Compound	Space group	System	Method	Remark	Result	measured
CdFeO4	P2/c	-	DFT (r2SCAN)	-	volume 11 Å³ per atom	-
BaLa2O2	P3m1	-	DFT (r2SCAN)	-	formation energy -2.3 eV per atom	-
Ti3Zn	Pm-3m	-	G0W0 from r²SCAN	-	lifetime of electrons at 2 eV by G0W0 3.5 fs; inelastic mean free path of electrons at 2 eV by G0W0 0.9 nm; inelastic mean free path of electrons at 5 eV by G0W0 0.3 nm; lifetime of holes at 2 eV by G0W0 2.1 fs; inelastic mean free path of holes at 2 eV by G0W0 0.6 nm	-
ScAl2CON	R-3m	-	Boltzmann equation in r²SCAN	-	share of the lattice thermal conductivity that is tunnelling between modes at 300 K by the Boltzmann equation in r2SCAN 1.00 %; ratio of the best direction's lattice thermal conductivity to the worst's at 300 K by the Boltzmann equation in r2SCAN 1.53; lattice thermal conductivity in its worst direction at 300 K by the Boltzmann equation in r2SCAN 21.25 W/(m K); mean width of the phonons, as a share of their frequency, at 300 K by the Boltzmann equation in r2SCAN 0.90 %; mean lattice thermal conductivity at 300 K by the Boltzmann equation in r2SCAN 28.75 W/(m K); mean lattice thermal conductivity in r2SCAN at 300 K in grains of 20 nm 8.8 W/(m K)	-
Cu8As	I4/mmm	(110) slab	DFT (r2SCAN)	-	surface energy 1.3 J/m²	-
Mn3Pd20P6	Fm-3m	-	DFT (r2SCAN)	the magnetic order is undecided	largest atomic moment 4.46 μB; magnetisation 0.13 T; size of the spin polarisation at Fermi level 8 %; lead of parallel spins over the best other order 0.0 meV per magnetic atom	-
CaCu3Ga2	P6/mmm	(30-31) surface	DFT (r2SCAN)	-	surface energy 1.1 J/m²	-
BaHgO2	R-3m	-	a thermal average over PBEsol's bands (fitted to HSE06's)	-	electrons' conductivity mass on HSE06's bands 0.836 mₑ	-
YTiNi	P4/nmm	-	Meep, on r²SCAN	-	wire-grid extinction ratio at 365 nm 30.5 dB; wire-grid transmittance at 365 nm 66 %	-
pyrite-type germanium oxide	-	-	DFT (r2SCAN)	-	shear modulus 171 GPa; Young's modulus 426 GPa	GeO2 (amorphous, glass): Young's modulus = 43.3 GPa; GeO2 (amorphous, vitreous): shear modulus = 18.9 GPa (77 K)
Ti6ON2	P-31m	-	phonons alone in r²SCAN, at 300 K	-	mean free path of electrons at 300 K in r2SCAN, with any correction for spin-orbit coupling 3.9 nm; phonon-limited resistivity at 300 K 50.19 μΩ cm	-
Ru7B3	P63mc	-	DFT (PBEsol)	-	resistivity at 300 K of a square wire 8 nm wide 118.4 μΩ cm	-
LaMg2P2	P-3m1	-	fully quasi-harmonic phonons in HSE06 (with r²SCAN's k-mesh correction)	-	mean linear thermal expansion at 300 K in the full quasi-harmonic approximation by HSE06 11.5 10⁻⁶/K	-
LiNb2O5	Cmcm	(021) slab	DFT (r2SCAN)	-	work function 2.2 eV	-
Y2AlSi2	Immm	-	DFT (r2SCAN)	-	density 4.26 g/cm³; energy above competing phases -6 meV/atom; cohesive energy 5.01 eV/atom; states at Fermi level 0.46 per eV per atom	-
Ge3Te4	C2/m	(100) slab	DFT (r2SCAN)	-	surface energy 0.0 J/m²	-
Zr2Ta2C3	C2/m	(101) slab	DFT (r2SCAN)	-	work function 3.7 eV	-
ScNbNi2Ge2	R3m	-	r²SCAN's bands fitted to HSE06's (with spin-orbit coupling)	-	band gap of the bands used, in HSE06 with spin-orbit coupling 0.81 eV	-
Ti3P-type Nb3Si	P42/n	-	DFT (r2SCAN)	-	width of the hyperbolic range of photon energy 0.00 eV; chroma C* 2; lightness L* 80; redness a* 1; yellowness b* 2; least plasma energy over polarisations 1.96 eV	-
Li2HfS3	C2/m	-	harmonic phonons in HSE06 (as a correction to r²SCAN's)	-	mean phonon frequency by HSE06 212 cm⁻¹; zero-point energy by HSE06 39.4 meV per atom; lowest phonon among the waves that double the cell (negative if imaginary) by HSE06 42 cm⁻¹; top of the phonon spectrum by HSE06 395 cm⁻¹; root-mean-square displacement of Li along one axis at 0 K by HSE06 0.1091 Å; mean force constant of Li by HSE06 21.4 N/m	-
MgHgSn2P4	I-4	-	Boltzmann equation in r²SCAN+rVV10	-	ratio of the best direction's lattice thermal conductivity to the worst's at 300 K by the Boltzmann equation in r2SCAN 1.25; lattice thermal conductivity in its worst direction at 300 K by the Boltzmann equation in r2SCAN 3.84 W/(m K); mean width of the phonons, as a share of their frequency, in r2SCAN with dispersion forces at 300 K 0.9 %; mean lattice thermal conductivity at 300 K by the Boltzmann equation in r2SCAN 4.48 W/(m K)	-
MgHgSeS	P3m1	temperature: 900, bands: hse06, carriers: electrons, doping: 19	phonons at Γ and the response to a field (r²SCAN+rVV10)	-	static permittivity, as AMSET was given it 12.0; polar phonon's effective energy 22 meV	-
CaRu2As2	I4/mmm	-	r²SCAN+rVV10	-	plasma frequency along a 3.48 eV; plasma frequency along b 3.48 eV; plasma frequency along c 4.61 eV; highest plasma frequency of any direction 4.61 eV	-
La2ZnO2	I4/mmm	-	DFT (r2SCAN)	-	resistivity at 300 K of a square wire 8 nm wide in r2SCAN 55.6 μΩ cm	-
ErMnO3	Pnma	-	r²SCAN+U	-	volume 11 Å³ per atom	ErMnO3 (P63cm): volume = 12.32 Å³/atom (293 K, diffraction)
CrAl7	Fm-3m	-	DFT (r2SCAN)	-	mean screening shift of Al 2p3/2 0.04 eV	-
Cu2MgSnS4	I-42m	-	DFT (r2SCAN)	-	bulk modulus 71 GPa	-
Ba4Nb2O9	P321	-	hybrid DFT (HSE06)	-	volume 17 Å³ per atom	-
ZrW7	P4/mmm	(001) slab	DFT (r2SCAN)	-	surface energy 3.5 J/m²	-
ZnAl2GeN4	I-42m	-	HSEsol	-	static dielectric constant 8	-
MoOF3 (molybdenum oxide trifluoride)	P21/c	-	DFT (r2SCAN)	-	density 4.07 g/cm³; energy above competing phases 33 meV/atom; cohesive energy 4.78 eV/atom	-
perovskite potassium trifluorozincate	-	-	DFT (r2SCAN)	with a line 82% as strong at 425 cm⁻¹	strongest infrared line 190 cm⁻¹	-